DFT results

We ran r²SCAN on cubic Au2Pb (#227) and found that its volume per atom is 21.7 A^3/atom. When it is measured, the volume is 20.75 Å³/atom (diffraction).
When CdGaAlSe4 (I-4) is calculated with PBEsol+D3, the volume per atom is 24.4 A^3/atom.
When orthorhombic YScIn2N4 (#47) is calculated with GGA-PBEsol (remark: doubtful: the gap is so narrow that the bands may be crossed or inverted), the theoretical E_g^dir is 0.019 eV.
When monoclinic VHf2TaO8 (#10) is calculated with GGA-PBE, the volume per atom is 12.1 A^3/atom.